| Compound | Space group | System | Theory | Volume [Å³ per atom] | measured |
|---|---|---|---|---|---|
| YLuVAsO8 | #119 | - | mBEEF | 13.1 | - |
| YCO3F | #189 | - | r2SCAN | 10.8 | - |
| TiNbMoCu | #216 | biaxial ε_∥ = -0.5%, (001) plane | TM | 15.4 | - |
| RuIr3 | #221 | - | vdW-DF-cx | 14.0 | - |
| Hf2ZrRh | P4/mmm | - | rVV10 | 20.3 | - |
| MgHgO2 | #166 | +2% [1-100] uniaxial strain | MACE-MPA-0 (machine-learned potential) | 14.2 | - |
| As4Se5 | #11 | P = 6 GPa | rVV10 | 23.7 | - |
| V3Al | #123 | biaxial ε_∥ = -0.8%, (100) plane | r2SCAN-L | 13.7 | - |
| Pb3SnS4 | #166 | - | PET-MAD-S 1.6 (machine-learned potential) | 26.3 | - |
| Sc3AlN4 | #12 | biaxial ε_∥ = +1.5%, (001) plane | PET-MAD-S 1.6 (machine-learned potential) | 10.8 | - |
| scheelite-type CaMoO4 | - | - | LDA | 12.1 | volume = 12.98 Å³/atom (diffraction) |
| Pd5In2Cu | #139 | - | SevenNet-0 (machine-learned potential) | 16.2 | - |